With DFT-PBE, we obtain for monoclinic palladium nickel silicide (PdNiSi2) [P21/m, no. 11] (biaxially strained by -0.75% in the (001) plane) a volume of 13.6 Å3/atom.
With DFT-r2SCAN, we obtain for L12 AuCu3 (pressurized to 16 GPa) a volume of 12.1 Å3/atom. As measured, AuCu3 (Pm-3m) at ambient pressure has a volume of 13.08 Å³/atom (diffraction).
Calculations on trigonal tantalum chromium aluminum carbide (TaCrAlC) [P-3m1, no. 164] (pressurized to 5 GPa) with MACE-MPA-0 (machine-learned potential) yield a volume of 12.7 Å3/atom.
Calculations on VMoB4 [Pmmm] with MACE-MPA-0 (machine-learned potential) yield a volume of 8.3 Å3/atom.
With rigid-ion Morse (force field), we obtain for cubic barium tin titanium oxide (Ba2SnTiO6) [Fm-3m, no. 225] (biaxially strained by -2% in the (001) plane) a volume of 13.1 Å3/atom.
With DFT-PBEsol, we obtain for monoclinic ordered Sn0.5Ge0.25Si0.25O2 [P2, no. 3] a volume of 10.1 Å3/atom.
Calculations on trigonal ordered HfS0.5Se0.75Te0.75 [P3m1, no. 156] with rVV10 yield a volume of 27.0 Å3/atom.
With DFT-PBE, we obtain for orthorhombic ordered Sn0.5Si0.5O2 [Cmmm, no. 65] (uniaxial strain ε = +1% along [100]) a volume of 10.3 Å3/atom.
Calculations on orthorhombic cadmium titanium oxide (CdTiO3) [Imma, no. 74] with CHGNet 0.3.0 (machine-learned potential) yield a volume of 11.5 Å3/atom. Experiment gives CdTiO3 (Pna21) a volume of 11.03 Å³/atom (diffraction).
Calculations on zinc blende CdS with PET-OMat-S (machine-learned potential) yield a volume of 26.1 Å3/atom. Experimentally, it has a volume of 24.81 Å³/atom (diffraction).
With MACE-MPA-0 (machine-learned potential), we obtain for α-Sn [Fd-3m] (+0.5% biaxial strain in the (001) plane) a volume of 35.9 Å3/atom. Experimentally, unstrained Sn (Fd-3m) has a volume of 34.19 Å³/atom (diffraction).
With PBE+D3(BJ), we obtain for hexagonal LiVNBr [P-6m2, no. 187] (pressurized to 2 GPa) a volume of 12.0 Å3/atom.
With DFT-PBEsol, we obtain for orthorhombic sodium cadmium selenide (Na2CdSe2) [Ibam, no. 72] a volume of 25.8 Å3/atom.
Calculations on monoclinic hafnium zirconium titanium hydride (Hf2ZrTi3H6) [Pm, no. 6] (uniaxial strain ε = +2.4% along [001]) with SevenNet-0 (machine-learned potential) yield a volume of 11.5 Å3/atom.
Calculations on Pd [Fm-3m] (-1% biaxial strain in the (110) plane) with GFN1-xTB (tight binding) yield a volume of 15.8 Å3/atom. Measurements on unstrained Pd (Fm-3m) find a volume of 14.75 Å³/atom (diffraction).
With SevenNet-0 (machine-learned potential), we obtain for trigonal NiP2O6 [P-31m, no. 162] (remark: not the ground state) a volume of 8.9 Å3/atom.